Simulation summary

Task: estimate the B3LYP result for K3BaSe2Cl in P4/mmm.
Answer: calculated direct gap E_g,dir 2.110 eV

Q: What does SevenNet-l3i5 (machine-learned potential) give for CoPb2TeO6 in Fm-3m (remark: not the ground state)?
A: The volume per atom is 13.3 Å³ per atom.
Experimentally, CoPb2TeO6 (Fm-3m) has a volume of 12.82 Å³/atom (diffraction).

Q: What does PET-OMat-S (machine-learned potential) give for ordered InP0.2As0.8 in I-4m2?
A: The volume per atom is 29.0 Å³ per atom.

Q: What does PBE give for ordered Zr0.5Ti0.5Si in Pmmm (at 6 GPa)?
A: The lattice constant a is 3.759 Å, the b is 3.853 Å, the c lattice constant is 4.310 Å, the density is 5.194 g/cm^3, the ⟨d_NN⟩ is 2.691 Å and the minimum first-shell distance around Si is 2.691 Å.